{"formula": "Mn3O2F2", "sg": "C2", "xc": "r2SCAN+U", "net magnetic moment μ [Bohr magnetons per atom]": 0.0}
{"formula": "Ni4BeAl", "sg": "P4/mmm", "xc": "r2SCAN", "crystal density [g cm⁻³]": 7.35, "energy relative to competing phases [meV/atom]": 9, "cohesive energy (E_coh) [eV atom⁻¹]": 4.76, "DOS at E_F [per eV per atom]": 0.45}
{"formula": "CsNa4Cl5", "sg": "I4mm", "xc": "the learned potential PET-MAD, at its own relaxed structure and not DFT's", "MLIP-relaxed volume [A^3/atom]": 27.56, "formation energy E_f from a purely MLIP-based relaxation [eV atom⁻¹]": -2.038, "energy above the hull after geometry optimization with a machine-learning force field alone [meV/atom]": 98}
{"formula": "CaAuBi", "sg": "P63mc", "xc": "r2SCAN+rVV10", "atomic volume [A^3/atom]": 26, "measured": "CaAuBi (F-43m): volume 26.80 Å³/atom (diffraction)"}
{"formula": "K2Nb3Cl9", "sg": "C2/m", "xc": "HSEsol", "atomic volume [A^3/atom]": 26}
{"formula": "LiMgNi4B3", "sg": "C222", "xc": "r2SCAN", "atomic volume [A^3/atom]": 10}
{"formula": "Cs2PtBr2Cl4", "sg": "I4/mmm", "xc": "PBE", "formation energy from the elements [eV atom⁻¹]": -1.2}
{"formula": "Ti3Rh3Sb2As", "sg": "Imm2", "xc": "r2SCAN", "atomic volume [A^3/atom]": 18}
{"formula": "GaRhI6", "sg": "Fdd2", "xc": "r2SCAN", "crystal density [g cm⁻³]": 5.45, "energy relative to competing phases [meV/atom]": 47, "cohesive energy (E_coh) [eV atom⁻¹]": 2.40}
{"formula": "CaBi2", "sg": "Cmcm", "xc": "derived from the RPA on formation and cohesion (on PBEsol's orbitals)", "RPA formation energy per Ca atom [eV]": -1.70}
{"formula": "VWC2", "sg": "P63/mmc", "xc": "PBE", "crystal density [g cm⁻³]": 10.92, "energy relative to competing phases [meV/atom]": 36, "cohesive energy (E_coh) [eV atom⁻¹]": 7.67, "DOS at E_F [per eV per atom]": 0.23}
{"formula": "DyPd2Ga", "sg": "Fm-3m", "xc": "PBE", "crystal density [g cm⁻³]": 10.16, "energy relative to competing phases [meV/atom]": 89, "DOS at E_F [per eV per atom]": 0.52}
{"formula": "Li2TiSe3", "sg": "C2/m", "xc": "r2SCAN", "bulk modulus B [GPa]": 44}
{"formula": "LiAsTeSe", "sg": "Cm", "xc": "r2SCAN", "formation energy from the elements [eV atom⁻¹]": -0.6}
{"formula": "LiCrSi2O6 pyroxene", "sg": "C2/c", "xc": "r2SCAN+rVV10", "atomic volume [A^3/atom]": 10, "measured": "volume 10.15 Å³/atom (335 K, diffraction)"}
{"formula": "Au2ReBr2Cl4", "sg": "P21212", "xc": "r2SCAN+rVV10", "atomic volume [A^3/atom]": 25}